Simulation summary

[DFT-PBE] HfSTe (space group P63mc) (remark: doubtful: it includes the strain energy of another functional's geometry): enthalpy of formation = -1.04 eV per atom
[DFT-PBEsol] AgAuSn (space group I4mm), (100) surface, 5.5 Å film (remark: doubtful): average DOS within approximately ±0.2 eV of the Fermi level = 0.429 states/eV per atom
[DFT-HSE06] InS, sheet: ionization energy = 6.87 eV
[DFT-PBEsol] MnCoNi6 (space group P4/mmm), neutral Co vacancy, 32-atom cell, from the pure elements: formation energy E_f = 1.46 eV
[PET-OMAD-S (machine-learned potential)] Mg17La2 intermetallic (space group P63/mmc, no. 194), Cd(Mg) defect (12-fold site), 1/34 substitution: substitution energy = -0.43 eV
[DFT-PBEsol] sodium strontium cadmium antimonide Na2SrCdSb2 (space group Pmc21, no. 26), Cd(Sr)⁰ defect, 24-atom supercell, referenced to the pure elements: formation energy E_f = 2.57 eV
[DFT-PBE] molybdenum diselenide, V(Mo)⁰ defect in a sheet, -1% in-plane biaxial strain, 36-atom supercell: work function Φ = 4.92 eV
[DFT-PBEsol] Ga3As2Sb (space group Imm2, no. 44), (0 1 0)-oriented surface, t_film = 18.5 Å: computed electronic band gap = 0.51 eV
[DFT-PBEsol] rutile iridium oxide, V(O)⁰ defect, simulation box of 24 atoms: average DOS within approximately ±0.4 eV of the Fermi level = 0.490 states/eV per atom
[PET-OMat-S (machine-learned potential)] Cs2PtCl3F3 (space group Fmm2, no. 42), V(Pt)⁰ defect, 36-atom supercell, referenced to the pure elements (remark: doubtful: the cell's symmetry or starting geometry may have kept it from a lower structure): formation energy E_f = 4.65 eV
[DFT-PBE] TeSe (space group C2, no. 5), (1 0 0)-oriented surface, t_film = 5.6 Å: E_surf = 0.34 J/m2
[HSE06@PBE] SnSSe (space group P63mc, no. 186): computed lowest direct bandgap = 1.564 eV
[DFT-PBE] Zr3O (space group P6322), neutral Zr vacancy, 24-atom cell: average DOS within approximately ±0.4 eV of the Fermi level = 0.763 states/eV per atom
[PW91] magnesium zinc oxide Mg5ZnO6 (space group Cmmm, no. 65), Au(Mg) defect (site 3 of 3), 1/20 substitution: total spin moment per cell = 1 Bohr magnetons, maximum spin magnetic moment on a single atom = 0.471 Bohr magnetons
[DFT (LDA)] IrSbS (space group Pmn21, no. 31), (1 0 0)-oriented surface, t_film = 9.6 Å: work function Φ = 5.29 eV
[r2SCAN+SOC] W2MoSi6 (space group C2/m), (100) surface, 3.9 Å film (remark: doubtful: it includes the strain energy of another functional's geometry): E_surf = 2.35 J/m2
[PBE+D3(BJ)] 1T-hafnium disulfide (space group P-3m1, no. 164), 2D sheet, 1-layer-thick film: enthalpy of formation = -1.61 eV per atom
[rev-vdW-DF2] B2 YRh (space group Pm-3m, no. 221) (remark: doubtful: it includes the strain energy of another functional's geometry): enthalpy of formation = -0.88 eV per atom; vs lab value: formation enthalpy = -152.2 kJ/mol (powder, direct synthesis calorimetry at 1473 K)
[RPBE] yttrium nickel borocarbide (space group I4/mmm, no. 139) (remark: doubtful: it includes the strain energy of another functional's geometry): enthalpy of formation = -0.51 eV per atom
[PBE+D3(BJ)] In3Se2S (space group Cm, no. 8), 2D sheet, 1-layer-thick film: enthalpy of formation = -0.46 eV per atom
[DFT-r2SCAN] indium telluride In3Te4 (space group Fd-3m, no. 227), Te(In)⁰ defect (6-fold site), simulation box of 28 atoms: average DOS within approximately ±0.4 eV of the Fermi level = 0.410 states/eV per atom
[DFT-PBE] ScGe2SbSe5, Bi(Se) defect (next to 6 Ge) in a sheet, x_Bi = 5% (remark: doubtful): work function Φ = 4.81 eV
[DFT-HSE06] delafossite LaCuO2 (space group R-3m, no. 166), (11-20)-oriented surface, t_film = 3.9 Å: computed electronic band gap = 3.69 eV
[DFT-r2SCAN] ThAu intermetallic (space group Cmcm, no. 63), Zr(Th) defect, 1/12 substitution: average DOS within approximately ±0.4 eV of the Fermi level = 0.940 states/eV per atom
[PET-OMAD-S (machine-learned potential)] MoGeSi (space group I4mm, no. 107): Hill-averaged shear modulus GH = 141.5 GPa, polycrystalline Young's modulus (Hill) = 338.3 GPa, elastic tensor component C11 = 336.1 GPa, elastic tensor component C12 = 110.6 GPa, elastic tensor component C13 = 91.28 GPa, elastic tensor component C33 = 412.6 GPa
[DFT-PBE] AsP, 2D sheet: ionization energy = 4.50 eV
[LDA (VWN)] Hf3C2N, slab cut parallel to the (001) plane, thickness ≈ 14 Å, P substituted for the outermost C: computed electronic band gap = 0.00 eV
[DFT-PBEsol] ordered MoSe1.75S0.25, 2D sheet: computed largest Eg near the Fermi energy = 1.559 eV, computed energy of the lowest unoccupied state relative to the highest occupied state = 1.559 eV
[DFT-PBEsol] lithium cobalt phosphate (space group I-4, no. 82), (1 0 0)-oriented surface, t_film = 4.8 Å: average nearest-neighbour interatomic distance = 1.644 Å, distance between the top and bottom atomic planes of the slab = 3.758 Å, min. internuclear distance = 1.537 Å
[DFT-PBEsol] neodymium rhodium silicide NdRh2Si2 (space group I4/mmm, no. 139), (1 0 0)-oriented surface, t_film = 6.1 Å: E_surf = 2.04 J/m2
[DFT-r2SCAN] lead silicide PbSi11 (space group P3m1, no. 156): average DOS within approximately ±0.4 eV of the Fermi level = 0.084 states/eV per atom
[DFT-r2SCAN] GaBNAs (space group Pmn21, no. 31): mean atomic volume = 12.7 Å³/atom